Computed values

Crystal & Space group & Case & lab value & Method & Remark & Result \\
\hline
MnCo2Pd & P4mm, no. 99 & - & - & revPBE & doubtful: it includes the strain energy of another functional's geometry & formation enthalpy 0.00 eV per atom \\
V4GaS8(001) & F-43m, no. 216 & 4.8 Å thick film & - & DFT-PBEsol & - & average nearest-neighbor distance 2.277 Å; extent of the slab's atomic coordinates along the surface normal 2.798 Å; shortest interatomic distance d_min 2.244 Å \\
Cd5HgS6 & Cm & - & - & DFT-PBE & - & calculated Eg (direct) 0.700 eV \\
ordered Ga0.25Al0.75N & P3m1, no. 156 & - & Ga0.25Al0.75N (alloy, P63mc): band gap 5.2 eV (film, doped, 295 K, photoluminescence) & DFT-PBEsol & - & calculated bandgap 3.28 eV \\
CoCuAl(110) & F-43m, no. 216 & 5.8 Å thick film & - & DFT (r2SCAN) & - & average DOS within approximately ±0.2 eV of the Fermi level 0.547 states/eV per atom; spin polarisation near the Fermi level -41.49 %; largest single-site spin moment (m_max) 1.792 μB \\
BiVS4 & P-6m2, no. 187 & Cd-for-Bi substitution (Cd_Bi), 1 in every 4 substituted & - & DFT (LDA) & - & average DOS within approximately ±0.4 eV of the Fermi level 0.761 states/eV per atom; cell spin magnetic moment 0.000 μB; largest single-site spin moment (m_max) 0.000 μB \\
MoSeTe & Pm, no. 6 & - & - & DFT (LDA) & doubtful: it includes the strain energy of another functional's geometry & formation enthalpy -0.43 eV per atom \\
Al4Hf3C6 & R-3m & neutral Hf vacancy (site 2 of 2), 52-atom cell & - & DFT-PBEsol & - & average DOS within approximately ±0.4 eV of the Fermi level 0.256 states/eV per atom \\
ZrSiC2 & R3m & - & - & DFT-PBEsol & - & formation enthalpy 0.00 eV per atom \\
InSb3Se2Te4 & Pm, no. 6 & free-standing 2D crystal, 2 ML & - & PBEsol+D3(BJ) & doubtful & E_vac − E_VBM 4.59 eV \\
ordered Hf0.2Ti0.8N & R-3m, no. 166 & neutral Ti antisite on the Hf site (TiHf), periodic cell with 40 atoms & - & r²SCAN+rVV10 & - & average DOS within approximately ±0.4 eV of the Fermi level 0.397 states/eV per atom \\
ordered In0.25Ga0.5Al0.25P & Cm, no. 8 & - & - & DFT (LDA) & doubtful: it includes the strain energy of another functional's geometry & formation enthalpy -0.38 eV per atom \\